Within DFT (r2SCAN), CaAgAl (#62) is found to have an average volume per atom of 22.1 Å^3/atom. NaBeF₃ (#19) was studied in r2SCAN+rVV10, where its average volume per atom equals 11.3 Å^3/atom. Within r2SCAN+rVV10, CuSnCl₃ (#161) is found to have an average volume per atom of 24.6 Å^3/atom. RbCd(NO2)3 (R3) was studied in DFT-PBE, where its average volume per atom equals 15.2 Å^3/atom. In experiments on it, the volume is 14.11 Å³/atom (diffraction). TiV₂GeSi (#139) was studied in DFT (r2SCAN), where its average volume per atom equals 14.0 Å^3/atom. HfTeS (#156) was studied in DFT (r2SCAN), where its average volume per atom equals 28.0 Å^3/atom. Within r2SCAN+U, CuNiO₂ (#141) is found to have an average volume per atom of 9.4 Å^3/atom. Within DFT (r2SCAN), CsLuO₂ (#152) is found to have an average volume per atom of 22.8 Å^3/atom. Within r2SCAN+rVV10, Mg(ClO4)2 (P-1) is found to have an average volume per atom of 12.3 Å^3/atom. Experimentally, Mg(ClO4)2 (P21/c) has a volume of 12.82 Å³/atom (296 K, diffraction). Within DFT (r2SCAN), SiO₂ (#46) is found to have an average volume per atom of 17.9 Å^3/atom. Experiment gives SiO2 (P3221) a volume of 12.56 Å³/atom (diffraction). LiCuGe (#62) was studied in DFT (r2SCAN), where its average volume per atom equals 14.9 Å^3/atom. LiScGe (#189) was studied in DFT-PBE, where its average volume per atom equals 17.6 Å^3/atom. Within DFT-PBE, YFeSi (#129) is found to have an average volume per atom of 17.7 Å^3/atom. ordered Sr₀.₄Ca₀.₆N₂ (#139) was studied in DFT (r2SCAN), where its average volume per atom equals 13.7 Å^3/atom. CuAlGeS₄ (#82) was studied in DFT (r2SCAN), where its average volume per atom equals 20.4 Å^3/atom. Within r2SCAN+U, NiVF8 (C2/m) is found to have an average volume per atom of 12.1 Å^3/atom.